First-principles data

Mg$_{2}$CdZnO$_{4}$ [Pm], under biaxial strain of -1% in the (001) plane
functional: PBE0@PBE
calculated band gap: 3.52 eV

Sc$_{6}$GaC$_{2}$Bi [P4/mmm], +2% strain applied along the [001] axis
functional: PBEsol
mean transverse strain: -0.274 %

BaFI [F$\bar{4}$3m], at 4 GPa
functional: GLLB-SC
calculated smallest direct gap: 8.420 eV

BiOBr [Pnma], under biaxial strain of +2.25% in the (001) plane
functional: rVV10
calculated band gap: 2.66 eV
expt.: unstrained BiOBr (P4/nmm): optical gap 2.72 eV (powder, Kubelka-Munk plot, indirect (exponent 1/2), UV-vis diffuse reflectance)

Mo$_{2}$Rh [Fm$\bar{3}$m]
functional: PBE
volume: 17.9 Å³ per atom

hcp Hf [P63/mmc]
functional: r2SCAN
volume: 22.4 Å³ per atom
expt.: volume 22.38 Å³/atom (diffraction)

Mn$_{3}$PtN [P$\bar{4}$m2]
functional: rSCAN
remark: doubtful: it includes the strain energy of another functional's geometry
energy of formation: -0.63 eV per atom

Ba$_{3}$ZrTi$_{2}$O$_{9}$ [Cmmm]
functional: vdW-DF-cx
calculated smallest direct gap: 2.188 eV

TiMoCo4 [F-43m]
functional: SCAN
density of states within about 0.2 eV of the Fermi level: 0.712 states/eV per atom
spin polarisation near the Fermi level: -6.77 %
largest spin moment on one atom: 1.496 μB

Fe$_{5}$Co$_{4}$Ni [P4/mmm]
functional: WC
density of states within about 0.2 eV of the Fermi level: 0.873 states/eV per atom
spin polarisation near the Fermi level: -65.84 %
largest spin moment on one atom: 2.838 μB

ZrMoN$_{2}$ [P$\bar{6}$m2], under biaxial strain of +1% in the (0001) plane
functional: vdW-DF-cx
volume: 12.9 Å³ per atom

WMoAl10 [P312], +3.38% shear strain between [11-20] and [1-100]
functional: PBEsol
density of states within about 0.4 eV of the Fermi level: 0.189 states/eV per atom
energy relative to the unstrained cell: 5.358 meV/atom
shear stress: 3.310 GPa

briartite (Cu$_{2}$FeGeS$_{4}$)
functional: r2SCAN
remark: doubtful: it includes the strain energy of another functional's geometry
energy of formation: -0.47 eV per atom

TlGaSSe [P$\bar{6}$m2], +2% strain applied along the [1$\bar{1}$00] axis
functional: PBE+D3(BJ)
volume: 26.2 Å³ per atom

Hg2SSe [Cm]
functional: PET-OMAD-S (machine-learned potential)
elastic Debye temperature: 144.1 K

Sn3SiC2 [P3m1]
functional: r2SCAN+rVV10
density: 6.016 g/cm³
mean distance to the nearest neighbour: 2.124 Å
lattice constant a: 3.253 Å
lattice constant c: 12.30 Å
mean distance from the Sn site to its first shell of neighbours: 2.421 Å